Computed values

[r2SCAN+rVV10] Rb2C14(CO3) in P-6: V/N = 12 Å^3/atom
[r2SCAN+D4] C₆H₁₂PON₃ in R3m, No. 160: V/N = 8 Å^3/atom [experiment: volume 7.89 Å³/atom (diffraction)]
[DFT-r2SCAN] Rb₂Pt₃O₈ in C2/m, No. 12: V/N = 16 Å^3/atom
[DFT-r2SCAN] Lu7Ir2Te2 in Imm2: V/N = 25 Å^3/atom